Crystal; Symmetry; Case; Method; Remark; Result; experimental value
In2AlGaN4; Pm; -; HSE06@PBE; -; "theoretical maximum gap around the Fermi energy 2.133 eV; theoretical occupied-unoccupied gap 2.133 eV"; -
zinc blende gallium arsenide; -; (110) slab, 12.2 Å thick film; WC; -; theoretical band gap 0.9 eV; bulk GaAs (sphalerite, F-43m): band gap 1.43 eV (at Γ)
NiTi2; Fm-3m, no. 225; -; MACE-MPA-0 (machine-learned potential); -; enthalpy of formation 0.0 eV atom⁻¹; NiTi2 (Fd-3m): formation enthalpy -83.68 kJ/mol (298 K)
α-Sn; Fd-3m; (311) surface, 12.0 Å film, hydrogen-capped; r²SCAN+SOC; -; VBM depth below vacuum 4.8 eV; -
RhPtAl2; P4/mmm, no. 123; (110) slab, 8.8 Å thick film; DFT-r2SCAN; -; density of states within about 0.2 eV of the Fermi energy 0.310 states/eV per atom; -
Zn3SeTe2; P3m1, no. 156; -; Stillinger-Weber (force field); without LO-TO splitting; highest-frequency Γ mode without LO–TO splitting 309 cm-1; -
PtNiSi2; Pmn2_1, no. 31; (010) slab, 10.8 Å thick film; DFT-PBE; -; surface formation energy 1.7 J m⁻²; -
LiCoMnO4; Imma, no. 74; substitutional Fe on the Mn site (FeMn), 1 of 4 replaced; DFT-PBE; -; "cell parameter a 5.724 Å; lattice parameter b 5.757 Å; lattice constant c 8.006 Å; average nearest-neighbor distance at the 6-coordinate dopant site 1.911 Å; relative change in mean atomic volume -0.498 %"; -
CoAuAs2S2; P21; (100) surface, 5.9 Å film; DFT-PBE; -; density of states within about 0.2 eV of the Fermi energy 0.625 states/eV per atom; -
RhCo; P-6m2, no. 187; -; SevenNet-l3i5 (machine-learned potential); -; lowest zone-center optical phonon frequency (negative if imaginary) 138.3 cm-1; -
corundum-type indium oxide; -; neutral O vacancy (VO), 30-site supercell, μ_O at the O-rich limit; DFT (LDA); doubtful: it includes the strain energy of another functional's geometry; E_f 4.3 eV; -
ordered Mg0.5Cd0.5S; P4/mmm, no. 123; -; DFT-r2SCAN; doubtful: it includes the strain energy of another functional's geometry; enthalpy of formation -1.2 eV atom⁻¹; -
ordered Sn0.6Ge0.4; Cm, no. 8; -; DFT-PBEsol; -; cell volume per atom 30 Å^3/atom; -
zinc blende gallium antimonide; -; substitutional Sn on the Sb site (SnSb), 1 of 16 replaced; PET-MAD-S 1.6 (machine-learned potential); -; ΔE_sub 0.7 eV; -
iron (Fe); Fm-3m, no. 225; (111) slab, 3.9 Å thick film; DFT-PBEsol; doubtful; density of states within about 0.2 eV of the Fermi energy 1.967 states/eV per atom; -
Cu3Au-type PtNi3; -; -; EAM (force field); -; "G_VRH 70.12 GPa; E_VRH 189.4 GPa; elastic stiffness constant C11 263.0 GPa; elastic stiffness constant C12 185.1 GPa; elastic stiffness constant C44 103.9 GPa; isotropic Poisson ratio (VRH) 0.350"; -
Zr3CN2; P-3m1, no. 164; -; DFT-PBEsol; -; density of states within about 0.4 eV of the Fermi energy 0.304 states/eV per atom; -
In3AsSb2; Imm2, no. 44; (010) slab, 13.5 Å thick film; rSCAN; -; theoretical band gap 0.6 eV; -
ordered Ge0.75Si0.25; P-4m2, no. 115; substitutional As on the Si site (AsSi), 1 of 8 replaced; DFT-PBEsol; -; "cell parameter a 3.991 Å; lattice constant c 5.634 Å; average nearest-neighbor distance at the 4-coordinate dopant site 2.510 Å; relative change in mean atomic volume 1.218 %"; -
NaLaHf2O6; I-42m, no. 121; -; DFT-PBE; -; enthalpy of formation -3.2 eV atom⁻¹; -
GeBrI; P3m1, no. 156; neutral I antisite on the Ge site (IGe), 27-atom supercell, referenced to the pure elements; DFT (LDA); doubtful: it includes the strain energy of another functional's geometry; E_f 1.6 eV; -
ordered Hf0.6Zr0.4N; R-3m, no. 166; -; DFT-PBEsol; doubtful: it includes the strain energy of another functional's geometry; enthalpy of formation -2.0 eV atom⁻¹; -
scheelite-type YAsO4; I41/a; Hf substituting for Y, 1 in 4; DFT-r2SCAN; -; "total spin magnetic moment of the cell 1 μB; maximum atom-resolved spin moment 0.277 μB"; -
orthorhombic osmium diboride; -; neutral Os vacancy (VOs), supercell of 24 atoms; DFT-PBEsol; -; density of states within about 0.4 eV of the Fermi energy 0.239 states/eV per atom; -
B2Nb2S7O; Cm; -; DFT-PBEsol; -; enthalpy of formation -0.8 eV atom⁻¹; -
ordered In0.25Ga0.5Al0.25P; C2, no. 5; -; DFT-PBE; -; enthalpy of formation -0.4 eV atom⁻¹; -
γ-InSe; R3m; sheet, 3 layers; PBE+D3(BJ); -; CBM depth below vacuum 4.7 eV; InSe (layered, R3m): electron affinity 4.45 eV (few layers)
Pb3S2Se; C2/m; (100) surface, 19.3 Å film; DFT-HSE06; -; VBM depth below vacuum 4.9 eV; -
corundum-type titanium(III) oxide; -; (0001) slab, 9.3 Å thick film; DFT-r2SCAN; -; workfunction 3.4 eV; Ti2O3 (R-3c): work function 3.9 eV (single crystal, (10-12) face, UHV cleaved)
Pt3GeSi; Cmcm, no. 63; -; DFT-PBE; -; density of states within about 0.4 eV of the Fermi energy 0.333 states/eV per atom; -
NbV; Pm-3m, no. 221; -; DFT-PBEsol; -; theoretical band gap 0.0 eV; -
ordered Al0.75Ga0.25Sb0.5As0.5; Cmm2, no. 35; -; DFT-PBEsol; -; mean separation ⟨d⟩ between arsenic and its 4 closest neighbors 2.500 Å; -